Simulation summary

With a Pourbaix diagram (r2SCAN, with tabulated energies of ions and oxides), we obtain for β1-NiZn in P4/mmm (pH: 7) a Pourbaix decomposition energy at pH 7 and 0 V of 0.27 eV per atom, a fraction of non-O, non-H atoms dissolved or released as gas at pH 7 and 0 V of 50 % and a volume of oxygen-bearing solid decomposition products relative to the original volume at 0 V and pH 7 of 0.0.
With r2SCAN, we obtain for interstitial O in Mo3Pd13 in Amm2 a binding energy E_b of one inserted O atom of 1.23 eV, a volume change on inserting one O atom of 10.4 Å^3 and a net cell magnetic moment change ΔM for one added O atom of 0.00 Bohr magnetons.
With r2SCAN+rVV10, we obtain for a neutral missing selenium atom (V_Se) in Zn₄TeSe₃ in I4̄2m (Se-rich) a formation enthalpy of 3.8 eV.
With r2SCAN, we obtain for MgGa2SnN4 in I-42m an ionisation energy of a hydrogen-like donor of 23.3 meV, a donor Bohr radius of 30.4 Å and a static relative permittivity ε_r screening a point charge of 10.1.
Calculations on Nb₂₅S₄₈ (niobium sulfide) in Cm with r2SCAN (remark: the magnetic order is undecided) yield a highest magnetic moment on any atom of 0.43 Bohr magnetons, a magnetization of 0.00 T, an absolute DOS spin polarization at E_F of 0.00 % and an energy by which FM order is favored over the best competing order of -4 meV per magnetic atom.
With r2SCAN, we obtain for the (100) surface of NaSc3Te4 in I4/mmm (remark: on (100), next to Na and Sc) an adsorption energy ΔE_ads of NH₃ dissociated into neighboring fragments, calculated with r2SCAN of -0.19 eV.
Calculations on interstitial Ne in WCo7 in P-6m2 with r2SCAN (remark: with the framework broken) yield a binding energy E_b of one inserted Ne atom of -6.93 eV.
With r2SCAN, we obtain for AlTaO4 in Pbcn a volume of 10 Å^3/atom. Experimentally, it has a volume of 10.06 Å³/atom (diffraction).